crystal & space group & system & theory & result & experiment \\
\hline
Ba₄BiAs & Cmcm & - & PBE & lattice constant a 7.358 Å; lattice constant b 18.59 Å; lattice constant c 7.410 Å; density 5.459 g/cm³; mean distance to the nearest neighbour 3.474 Å; mean distance from As to its 9 nearest neighbours 3.652 Å & - \\
perovskite BaZrS₃ & - & - & PBEsol & lattice constant a 7.082 Å; lattice constant b 9.934 Å; lattice constant c 6.949 Å; density 4.412 g/cm³; mean distance to the nearest neighbour 2.648 Å; shortest distance between two atoms 2.523 Å & a = 7.056, b = 9.962, c = 6.996 Å (distorted perovskite (GdFeO3 type), single crystal, 100 K, Pnma setting, single-crystal X-ray diffraction, on the paper's own axes) \\
SiC & P3m1 & N at the C position (NC) (site 5 of 5), substitution level 1/20 & PBEsol & lattice constant a 3.077 Å; lattice constant c 12.56 Å; mean distance from the doped site to its 4 nearest neighbours 1.918 Å; change in volume per atom -0.494 % & - \\
Hf₂ZrSnO₈ & Pmmm & Nb at the Hf position (NbHf) (site 1 of 2), substitution level 1/4 & r²SCAN & lattice constant a 3.221 Å; lattice constant b 6.780 Å; lattice constant c 6.834 Å; mean distance from the doped site to its 6 nearest neighbours 2.071 Å; change in volume per atom -0.306 % & - \\
AgCl & R-3m & ε_biaxial = +2.4%, strain plane (111) & PBEsol & lattice constant a 3.942 Å; lattice constant c 9.049 Å & - \\
ordered AlAs₀.₈Sb₀.₂ & R3m & Hg at the Al position (HgAl) (site 1 of 5), substitution level 1/20 & PBEsol & lattice constant a 4.081 Å; lattice constant c 50.53 Å; mean distance from the doped site to its 4 nearest neighbours 2.621 Å; change in volume per atom 0.631 % & - \\
WVS4 & P-6m2 & - & r2SCAN+D3(BJ) & lattice constant a 3.169 Å; lattice constant c 12.19 Å & - \\
CaCu5-type YNi₅ & - & - & PBE & lattice constant a 4.887 Å; lattice constant c 3.961 Å & a = 4.883, c = 3.967 Å (hexagonal) \\
WSeTe & P63mc & As substituting for Se, 1 in 8 & r2SCAN+D3(BJ) & lattice constant a 3.429 Å; lattice constant c 13.35 Å; mean distance from the doped site to its 3 nearest neighbours 2.519 Å; change in volume per atom -0.763 % & - \\
chalcopyrite CuGaSe₂ & - & Ag at the Cu position (AgCu), substitution level 1/8 & PBEsol & lattice constant a 5.616 Å; lattice constant c 11.10 Å; mean distance from the doped site to its 4 nearest neighbours 2.553 Å; change in volume per atom 1.634 % & - \\
TiS₃ & P2₁/m & ε_biaxial = +0.75%, strain plane (001) & PBE+D3(BJ) & lattice constant a 4.934 Å; lattice constant b 3.400 Å; lattice constant c 8.631 Å & TiS3 (P21/m): a = 4.973, b = 3.405, c = 8.815 Å (powder XRD at room temperature, on the paper's own axes) \\
MgZnSnSe₄ & I-4 & Ga at the Mg position (GaMg), substitution level 1/5 & PBEsol & lattice constant a 5.638 Å; lattice constant c 11.39 Å; mean distance from the doped site to its 4 nearest neighbours 2.434 Å; change in volume per atom -2.244 % & - \\
VTaNbC₃ & P3m1 & Hf at the Nb position (Hf_Nb), substitution level 1/4 & r²SCAN & lattice constant a 3.122 Å; lattice constant c 7.524 Å; mean distance from the doped site to its 6 nearest neighbours 2.253 Å; change in volume per atom 0.915 % & - \\
MoN & P6₃/mmc & Mn at the Mo position (MnMo) (site 1 of 2), 25% Mn doping & PBEsol & lattice constant a 2.811 Å; lattice constant c 11.04 Å; mean distance from the doped site to its 6 nearest neighbours 2.075 Å; change in volume per atom -3.870 % & - \\
W2C & P-31m & Cl substituting for C (site 1 of 2), 1 in 9 & r²SCAN & lattice constant a 5.367 Å; lattice constant c 4.707 Å; mean distance from the doped site to its 6 nearest neighbours 2.364 Å; change in volume per atom 4.204 % & - \\
HgTe & F-43m & Bi at the Te position (BiTe), 12.5% Bi doping & PBE & lattice constant a 6.677 Å; mean distance from the doped site to its 4 nearest neighbours 2.867 Å; change in volume per atom 0.887 % & - \\
Ti₄AlC₂As & P-6m2 & Si at the Al position (SiAl), substitution level 1/4 & r²SCAN & lattice constant a 3.124 Å; lattice constant c 12.76 Å; mean distance from the doped site to its 12 nearest neighbours 2.972 Å; change in volume per atom -1.027 % & - \\
TlBiSe2 & R-3m & Mg substituting for Bi, 1 in 7 & PBEsol & lattice constant a 4.203 Å; lattice constant c 22.01 Å; mean distance from the doped site to its 6 nearest neighbours 2.809 Å; change in volume per atom -3.113 % & - \\
orthorhombic tridymite (SiO₂) & C222₁ & - & PBE & lattice constant a 5.045 Å; lattice constant b 8.924 Å; lattice constant c 8.379 Å; density 2.116 g/cm³; mean distance to the nearest neighbour 1.620 Å; shortest distance between two atoms 1.616 Å & a = 5.034, b = 8.755, c = 8.212 Å (diffraction, on the paper's own axes), density 2.26 g/cm³ (α-tridymite) \\
MnP-type WP & Pnma & - & PBE & lattice constant a 5.755 Å; lattice constant b 3.270 Å; lattice constant c 6.251 Å; density 12.13 g/cm³; mean distance to the nearest neighbour 2.474 Å; shortest distance between two atoms 2.474 Å & a = 5.717, b = 3.238, c = 6.219 Å (diffraction, on the paper's own axes), density 12.06 g/cm³ (MnP type, direct density measurement) \\
HgTiN₂ & P3m1 & - & PBE & lattice constant a 3.430 Å; lattice constant c 5.770 Å; density 7.810 g/cm³; mean distance to the nearest neighbour 1.974 Å; shortest distance between two atoms 1.783 Å & - \\
MgBi2TiS6 & R3 & Cd substituting for Bi (site 2 of 2), 1 in 6 & PBEsol & lattice constant a 6.622 Å; lattice constant c 17.12 Å; mean distance from the doped site to its 6 nearest neighbours 2.713 Å; change in volume per atom -2.062 % & - \\
Ti₃NbCN₃ & Cm & - & PBEsol & lattice constant a 10.03 Å; lattice constant b 3.019 Å; lattice constant c 5.240 Å; density 6.178 g/cm³; mean distance to the nearest neighbour 2.109 Å; β of the conventional cell 100.1 ° & - \\
spinel ZnGa₂O₄ & Fd-3m & - & PBE & lattice constant a 8.450 Å & a = 8.335 Å (spinel) \\
Hf₂VSe₆ & C2/m & - & PBE+D3(BJ) & lattice constant a 13.53 Å; lattice constant b 3.597 Å; lattice constant c 8.627 Å; density 7.274 g/cm³; mean distance to the nearest neighbour 2.583 Å; β of the conventional cell 106.5 ° & - \\
ordered Ge₀.₅Si₂.₅N₄ & I-4 & Ga at the Si position (GaSi) (site 2 of 2), substitution level 1/10 & LDA & lattice constant a 6.488 Å; lattice constant c 6.599 Å; mean distance from the doped site to its 4 nearest neighbours 1.908 Å; change in volume per atom 1.927 % & - \\
Ni₂GaSb & Pmn2₁ & - & PBEsol & lattice constant a 3.666 Å; lattice constant b 5.513 Å; lattice constant c 5.834 Å; density 8.701 g/cm³; mean distance to the nearest neighbour 2.421 Å; shortest distance between two atoms 2.383 Å & - \\
TiPt₃SSe₇ & Pm & Br at the Se position (BrSe) (site 6 of 7), 14.3% Br doping & r2SCAN+D3(BJ) & lattice constant a 6.195 Å; lattice constant b 3.688 Å; mean distance from the doped site to its 3 nearest neighbours 2.749 Å; change in volume per atom 0.753 % & - \\
Ir2AgCu2Al5 & Cm & - & PBE & lattice constant a 12.45 Å; lattice constant b 4.198 Å; lattice constant c 7.012 Å & - \\
TaWMo₂P₄ & Pmm2 & -0.8% biaxial strain in the (001) plane, indexed on the ordered cell & PBE & lattice constant a 3.201 Å; lattice constant b 3.234 Å; lattice constant c 11.42 Å & - \\
AuMn & Pm-3m & - & PBEsol & lattice constant a 3.137 Å & a = 3.255 Å (β, CsCl type) \\
W₂Ni₃Si Laves phase & - & - & PBE & lattice constant a 4.751 Å; lattice constant c 7.545 Å & - \\